DFT results

## BaH4O2Br2 [C2/c], neutral O vacancy, 36-atom cell
PBE0 results
computed largest eigenvalue gap in the neighborhood of the Fermi level: 6.433 eV
computed E$_{gap}$ (HOMO-LUMO): 6.433 eV

## BeZn$_{3}$S$_{2}$Se$_{2}$(11$\bar{2}$0) slab [No. 160], 9.5 Å film
HSE06 results
electron affinity (EA): 3.11 eV

## Sn$_{2}$Te$_{2}$Se, Se-site P (PSe) in a sheet, 1 in 7
PBEsol results
remark: doubtful
substitution energy: 0.75 eV

## cinnabar (HgS) [No. 154], Hg-site Hf (HfHg), 1 in 12
LAK results
computed E$_{gap}$ (HOMO-LUMO): 0.042 eV

## GaBP$_{2}$ [No. 26], Ga-site Ge (GeGa), 1 in 8
r2SCAN+SOC results
substitution energy: 1.68 eV

## V$_{8}$Au(100) slab [No. 139], 13.3 Å film
HISS results
remark: doubtful: a missing or small moment may come from starting with too little spin, or none
density of states within about 0.2 eV of the Fermi energy: 0.765 states/eV per atom

## WPt$_{2}$Ni [No. 139]
PBEsol+DMFT results
computed VBM–CBM gap: 0.00 eV

## La$_{2}$Rh$_{3}$ZnP$_{4}$ [No. 115]
MS-B86bl results
density of states within about 0.4 eV of the Fermi energy: 0.355 states/eV per atom

## Sc2VInN [P4/mmm], neutral N vacancy, 30-atom cell, from the pure elements
r2SCAN results
defect formation energy: 4.21 eV

## La$_{3}$LuO$_{6}$ [No. 6], O-site N (NO) (site 1 of 6), 1 in 18
r2SCAN+D4 results
total spin magnetic moment of the cell: 1 μB
largest local spin magnetic moment μ$_{spin}$: 0.716 μB

## GeTe [No. 19], 2D sheet, 1 layer
HSE03 results
electron affinity (EA): 3.52 eV
lab value: GeTe (R3m): electron affinity 4.2 eV (2e+20 carriers per cm³, from Al-Al2O3-GeTe junction, tunnelling)

## BaCu [R-3m], (11-20) surface, 4.4 Å film
rev-vdW-DF2 results
vacuum work function: 2.63 eV
lab value: BaCu (P63/mmc): work function 2.5 eV